Calculated properties

NiGaP in F-43m
functional: GGA-PBEsol
remark: without LO-TO splitting
top zone-centre optical mode: 229 1/cm

Al2BSb3 in I-4m2
functional: r²SCAN
remark: without LO-TO splitting
top zone-centre optical mode: 508 1/cm

Mo2Cr3Fe in R-3m, rhombohedral, ε_[11-20] = +1.5%, uniaxial
functional: HSE
remark: without LO-TO splitting
top zone-centre optical mode: 356 1/cm

RbKLiRhH6 in P3m1
functional: GGA-PBEsol
remark: without LO-TO splitting
top zone-centre optical mode: 1855 1/cm

Mo2MnVPt4 in Cmmm, orthorhombic
functional: r²SCAN
remark: doubtful; without LO-TO splitting
top zone-centre optical mode: 266 1/cm

LiNbS3 in R3c, rhombohedral
functional: MACE-MPA-0 (machine-learned potential)
remark: without LO-TO splitting
top zone-centre optical mode: 415 1/cm

ordered In0.5Ga0.5Se0.5Te0.5 in P3m1, trigonal, -0.5% isotropic strain within the (0001) plane
functional: rVV10
remark: without LO-TO splitting
top zone-centre optical mode: 239 1/cm

gamma-CsPbI3 in Pnma, -1% biaxial strain in the (001) plane
functional: HSE
remark: without LO-TO splitting
top zone-centre optical mode: 115 1/cm

ordered Mg0.4Cd0.4Zn0.2Se in I-4m2, tetragonal
functional: r²SCAN
remark: without LO-TO splitting
top zone-centre optical mode: 328 1/cm

Sr4HfGe3O12 in P-1
functional: MACE-MPA-0 (machine-learned potential)
remark: without LO-TO splitting
top zone-centre optical mode: 799 1/cm

La4Pd2Zn2BC in I4/mmm, tetragonal, ε_[100] = -2.4%, uniaxial
functional: r²SCAN
remark: without LO-TO splitting
top zone-centre optical mode: 795 1/cm

Ba3PtO4 in I4/mmm, tetragonal, +1% isotropic strain within the (001) plane
functional: HSE
remark: without LO-TO splitting
top zone-centre optical mode: 614 1/cm

Pb2CdSn2S5 in R-3m, rhombohedral, +1.5% isotropic strain within the (0001) plane
functional: GGA-PBEsol
remark: without LO-TO splitting
top zone-centre optical mode: 234 1/cm

Na2Rh in Fm-3m, cubic
functional: optPBE-vdW
remark: without LO-TO splitting
top zone-centre optical mode: 162 1/cm

KLuO2 in P63/mmc
functional: r2SCAN+D3(BJ)-ATM
remark: without LO-TO splitting
top zone-centre optical mode: 516 1/cm

wurtzite manganese telluride
functional: HSE
remark: not the ground state; without LO-TO splitting
top zone-centre optical mode: 183 1/cm
experiment: MnTe (F-43m): highest zone-centre phonon 190 cm⁻¹ (film, 17 K, Raman scattering)

VF5 (vanadium pentafluoride) in P4/n, tetragonal, pressure: 6 GPa
functional: vdW-DF2
remark: without LO-TO splitting
top zone-centre optical mode: 748 1/cm

KPbIrH6 in P3m1, trigonal
functional: r²SCAN
remark: without LO-TO splitting
top zone-centre optical mode: 2058 1/cm

NiSn in P63/mmc, hexagonal, keeping the PtSn lattice
functional: HSE
remark: without LO-TO splitting
top zone-centre optical mode: 157 1/cm

MoTlOCl4 in C2, +0.75% biaxial strain in the (100) plane
functional: r2SCAN+rVV10
remark: without LO-TO splitting
top zone-centre optical mode: 894 1/cm

Ti2Ag in I4/mmm, tetragonal, +2% [100] uniaxial strain, lateral dimensions fixed
functional: GGA-PBEsol
remark: without LO-TO splitting
top zone-centre optical mode: 289 1/cm

ordered ScAs0.25Sb0.75 in Cmmm, orthorhombic
functional: GGA-PBEsol
remark: without LO-TO splitting
top zone-centre optical mode: 263 1/cm

MoCuNi2 in I4/mmm
functional: PET-OMat-S (machine-learned potential)
remark: without LO-TO splitting
top zone-centre optical mode: 250 1/cm

TaNiTi2 in P4/mmm, tetragonal
functional: GGA-PBEsol
remark: without LO-TO splitting
top zone-centre optical mode: 261 1/cm